Simulation summary

DFT (PBE) run on orthorhombic AlGdO3 finished: static permittivity = 21.4; vs experiment: static permittivity = 19.5
r2SCAN meta-GGA run on B2 MgAg (Pm-3m) finished: lattice constant a = 3.304 Å; vs experiment: a = 3.302 Å (diffraction)
PBEsol, at 300 K with vibrations, on the crystal relaxed again in that run on karrooite (Ti2MgO5) finished: volume = 11.4 Å³/atom; vs experiment: volume = 11.37 Å³/atom (diffraction)
G₀W₀@r²SCAN run on bismuthinite (Bi2S3) (Pnma), on the r2SCAN+rVV10 structure finished: computed least direct gap = 2.06 eV; vs experiment: Bi2S3 (Pnma): smallest direct gap = 1.7 eV (electrodeposited film)
DFT (PBE) run on γ-InSe finished: volume = 33.8 Å³/atom
rev-vdW-DF2 run on Ag3Ba4Ge20 (Pm-3n) finished: longitudinal speed of sound = 3.80 km/s, transverse speed of sound = 1.93 km/s, Debye temperature = 222 K; vs experiment: Debye temperature = 231 K (type-I clathrate, diffraction, powder XRD ADPs)
LAK run on SbSeI (Pnma) finished: lattice constant a = 9.303 Å, lattice constant b = 4.262 Å, lattice constant c = 10.878 Å; vs experiment: a = 8.708, b = 4.131, c = 10.422 Å (on the paper's own axes)
HSE06+D3 run on Ti2Na2As2O (I4/mmm) finished: spin moment of Ti = 0.52 μB
r²SCAN0 run on H3PO4 (P2_1/c) finished: computed least direct gap = 9.10 eV
r2SCAN meta-GGA run on V2ZnBa2O8 (P2_1/c) finished: energy of formation = -2.79 eV/atom
r²SCAN+rVV10 run on CuCa2O3 (Immm) finished: longitudinal speed of sound = 7.25 km/s, transverse speed of sound = 4.13 km/s, Debye temperature = 581 K; vs experiment: Debye temperature = 521 K (single crystal, calorimetric, heat capacity)
optB88-vdW run on Cu3SbSe4 (I-42m) finished: bulk modulus = 60 GPa
PBE+D3 run on K3Ta2AsSe11 (Cc) finished: volume = 26.9 Å³/atom; vs experiment: volume = 27.78 Å³/atom (diffraction)
r²SCAN+rVV10 run on wolframite InTaO4 (P2/c) finished: computed least direct gap = 4.47 eV
DFT (PBEsol) run on PbCu2O2 (C2/c) finished: energy of formation = -0.69 eV/atom
rev-vdW-DF2 run on K2ReH9 (P-62m) finished: lattice constant a = 9.433 Å, lattice constant c = 5.478 Å; vs experiment: a = 9.599, c = 5.549 Å (diffraction)
DFT (PBEsol) run on yellow-phase SnCsI3 (Pnma) finished: lattice constant a = 10.374 Å, lattice constant b = 4.684 Å, lattice constant c = 17.571 Å; vs experiment: a = 10.35, b = 4.763, c = 17.684 Å (300 K, diffraction, on the paper's own axes)
r²SCAN+rVV10 run on magnetoplumbite (Fe12PbO19) finished: cohesive energy = 5.32 eV per atom
vdW-DF3-opt2 run on η-carbide-type Ni2Ti4O finished: net moment = 0.05 μB/atom
HSEsol run on Co2SiO4 (Pnma) finished: spin moment of Co = 2.61 μB; vs experiment: ordered moment = 3.9 μB (for Co, 4.2 K, Co1 (4a) site, neutron diffraction)
optB86b-vdW run on szomolnokite (FeSO4·H2O) finished: volume = 10.1 Å³/atom; vs experiment: volume = 10.12 Å³/atom (193 K, diffraction)
HSE06 hybrid DFT run on CeSi (Pnma) finished: volume = 24.7 Å³/atom; vs experiment: volume = 24.42 Å³/atom (diffraction)
DFT-LDA run on YAG (Al5Y3O12) finished: bulk modulus = 194 GPa; vs experiment: bulk modulus = 185 GPa (single crystal, 295 K, from measured single-crystal elastic constants)
HSE06 hybrid DFT run on Heusler FeCo2Ge (Fm-3m) finished: energy of formation = -0.29 eV/atom; vs experiment: formation enthalpy = -46 kJ/mol (give or take 0.022, at 298 K, by direct synthesis calorimetry)